Task: estimate the hybrid DFT (HSE06) result for a (010) slab of orthorhombic MgCdZn₃Te₅ (space group No. 44) (8.8 Å film).
Answer: calculated bandgap 2.6 eV

Measurements on bulk InSbSe3 (Pnma) find a band gap of 0.92 eV (optical measurement).
Task: estimate the HISS result for a (100) slab of orthorhombic InSbSe₃ (space group No. 62) (5.0 Å film).
Answer: calculated bandgap 1.3 eV

Q: What does hybrid DFT (HSE06) give for a (100) slab of tetragonal Y₄InSe₃ (space group No. 139) (11.6 Å film)?
A: The calculated bandgap is 0.0 eV.

Q: What does hybrid DFT (HSE06) give for a (101) slab of tetragonal Zr₂TiGa₂ (space group No. 127) (5.0 Å film)?
A: The calculated bandgap is 0.0 eV.

Task: estimate the DFT (r2SCAN) result for the (010) surface of Sc3AsTe3 (space group P21/m) (9.9 Å film).
Answer: calculated bandgap 0.3 eV

Q: What does MS-B86bl give for the (11-20) surface of Mg2InN (space group P63/mmc) (8.0 Å film)?
A: The calculated bandgap is 0.0 eV.

Q: What does hybrid DFT (HSE06) give for a (101) slab of tetragonal Nb₄GaGe (space group No. 124) (6.0 Å film)?
A: The calculated bandgap is 0.0 eV.

As measured, MoSSe (P3m1) has an optical gap of 1.78 eV (film, 1 layer, 0 K, photoluminescence of the neutral exciton).
Q: What does DFT (LDA) give for a nanosheet of orthorhombic MoSSe (space group No. 51) (1 layer)?
A: The calculated bandgap is 1.6 eV.